Computed values

Within DFT-HSE06, tetragonal ScGeNbO6 (P42nm) is found to have a theoretical maximum bandgap in the neighbourhood of the Fermi energy of 3.732 eV and a theoretical gap between the highest occupied and lowest unoccupied levels of 3.732 eV.
The (110) surface of Ta3W5 (P4/mmm) (9.0 Å film) was studied in HISS, where its theoretical E_g equals 0.0 eV.
Within optB88-vdW, rhombohedral Cs3Rb2AuBi2 (R-3m) (remark: doubtful: it includes the strain energy of another functional's geometry) is found to have a formation enthalpy of -0.5 eV per atom.
Within DFT-PBEsol, P substituting for O (5-fold site) in Li3TaO4 (P2/c) (1 in 16) is found to have a theoretical gap between the highest occupied and lowest unoccupied levels of 0.000 eV.
Nb substituting for Ta in a sheet of TaTe2 (1 in 12) was studied in DFT-PBEsol (remark: doubtful: the cells may differ in a second way, such as a distortion that only some of them made, so their differences needn't come from the stated change), where its substitution energy E_sub equals -0.5 eV.
Within DFT-HSE06, LiNbO3-type MgTiO3 (R3c) is found to have a formation enthalpy of -3.1 eV per atom. As measured, MgTiO3 (R-3) has a formation enthalpy of -1576.2 kJ/mol.
Within DFT-HSE06, the (010) orthorhombic Sr3Ga4 surface (Immm) (11.8 Å film) is found to have a theoretical E_g of 0.0 eV.
orthorhombic stannous telluride (SnTe) (Fmmm) was studied in rVV10 (remark: doubtful: it relaxed to a cell whose proportions differ from the given one's by over 8%), where its V/N equals 35 A^3/atom. When SnTe (Fm-3m) is measured, the volume is 31.55 Å³/atom (diffraction).
In on the Si site in tetragonal ditantalum silicide (Ta2Si) (I4/mcm) (25% In) was studied in DFT-r2SCAN, where its a-axis length equals 6.256 angstrom, its c-axis lattice parameter equals 5.160 angstrom, its ⟨d_NN⟩ (dopant site, 10-fold coordination) equals 2.743 angstrom and its relative change in volume per atom equals 5.102 %.
Within DFT-HSE06, the (010) orthorhombic Hg3Zn2SeTe4 surface (Imm2) (6.6 Å film) is found to have an electron affinity of 3.8 eV.
Within DFT-HSE06, hexagonal KAs4O6Br (P6/mmm) is found to have an a-axis length of 5.263 angstrom and a c-axis lattice parameter of 9.245 angstrom. In experiments on it, a = 5.26, c = 8.97 Å (diffraction).
Pd6BC (P312) was studied in PET-OMAD-S (machine-learned potential), where its Hill-averaged shear modulus G_H equals 59.00 GPa, its E_VRH equals 161.2 GPa, its highest Gamma-point phonon wavenumber of the calculated cell equals 564.6 1/cm, its enthalpy of mixing ΔH_mix from the P6322 end members Pd3B and Pd3C equals 0.026 meV per atom, its Poisson's ratio (Voigt–Reuss–Hill average) equals 0.366 and its longitudinal sound velocity v_l (polycrystalline) equals 5.111 km s⁻¹.
Ta5VMo4 (P4/mmm) was studied in SevenNet-0 (machine-learned potential), where its lowest zone-center optical phonon frequency (negative if imaginary) equals 37.34 1/cm.
tetragonal Pd8Sn (I4/mmm) was studied in DFT-PBEsol, where its lowest zone-center optical phonon frequency (negative if imaginary) equals 116.5 1/cm.
The (11-20) surface of InGa4PAs4 (R3m) (8.1 Å film) was studied in DFT-r2SCAN, where its ionization potential equals 5.3 eV.
Within DFT-HSE06, Ge on the vanadium site in cubic CsVCl6 (F-43m) (1 in 4) (remark: doubtful: the run may have ended in a false, metastable or unconverged electronic or spin state) is found to have a theoretical gap between the highest occupied and lowest unoccupied levels of 0.000 eV.